| Formula | Space group | System | experimental value | Functional | Remark | Result |
|---|---|---|---|---|---|---|
| cubic TbN (terbium mononitride) | Fm-3m, #225 | - | bulk modulus 176 GPa (high-pressure X-ray powder diffraction to 43 GPa) | RPBE | - | bulk modulus 148 GPa |
| spinel cobalt chromite | - | - | band gap 2.5 eV (single crystal, 10 K, optical conductivity onset from reflectivity) | HSEsol | - | theoretical minimum direct band gap 3.72 eV |
| skutterudite iridium triantimonide | - | - | a = 9.256 Å (skutterudite) | SCAN | - | cell parameter a 9.270 Å |
| orthorhombic CsLu7S11 | Cmce, #64 | - | - | PBE0 | - | formation enthalpy -2.2 eV per atom |
| C54 titanium disilicide | Fddd, #70 | - | shear modulus 115 GPa, Young's modulus 255.6 GPa (orthorhombic), Poisson's ratio 0.24 | r²SCAN+rVV10 | - | shear modulus of a randomly oriented polycrystal 124 GPa; Young's modulus of a randomly oriented polycrystal 292 GPa; aggregate Poisson's ratio 0.179; C11 345 GPa; C12 23.0 GPa; C13 87.6 GPa |
| rhombohedral germanium monotelluride | - | lattice parameters and atomic positions from r2SCAN+rVV10 | GeTe (Fm-3m): volume 27.27 Å³/atom (diffraction) | AFQMC | in a supercell of 8 atoms, carried to the infinite crystal by the RPA | mean atomic volume 28 Å^3/atom |
| tetragonal Ba2Cu3O4Cl2 | I4/mmm, #139 | - | - | HSE06 | - | formation enthalpy -1.7 eV per atom |
| cubic perovskite lithium barium fluoride | - | based on the r2SCAN crystal structure | refractive index 1.544 (at 632.8 nm) | r²SCAN with independent particles and r²SCAN's gap, at 589 nm | - | refractive index n 1.61; Δn 0.000 |
| cubic uranium mononitride | - | - | ordered moment 0.75 μB (NaCl type, for U, 0 K, neutron diffraction) | r²SCAN+D3 | - | local spin moment on U 1.51 μB |
| CsSmGeSe4 | P212121 | - | - | PBEsol | - | formation enthalpy -1.2 eV per atom |
| rock salt barium sulphide | Fm-3m, #225 | - | volume 32.58 Å³/atom (diffraction) | HSEsol | - | mean atomic volume 32 Å^3/atom |
| marcasite-type RuP2 | Pnnm | on the r2SCAN structure | - | G0W0 from r²SCAN | - | theoretical minimum direct band gap 1.39 eV |
| orthorhombic cesium lead tribromide | - | - | - | PBEsol | - | high-frequency relative permittivity 4.58 |
| monoclinic AuTeI | P21/c, #14 | - | a = 7.313, b = 7.624, c = 7.255 Å (crystal structure determination, on the paper's own axes) | r²SCAN+D4 | - | cell parameter a 7.402 Å; unit cell dimension b 7.729 Å; unit-cell edge length c 7.308 Å; ∠(a, c) 105.78 ° |
| cubic ZrO2 | Fm-3m | - | ZrO2 (monoclinic, P21/c): highest zone-centre phonon 753 cm⁻¹ (powder, Raman spectroscopy) | revPBE | without LO-TO splitting | highest-frequency Γ mode without LO–TO splitting 540 cm⁻¹ |
| cyanospinel potassium tetracyanocadmate | - | - | - | revPBE | - | theoretical minimum direct band gap 6.18 eV |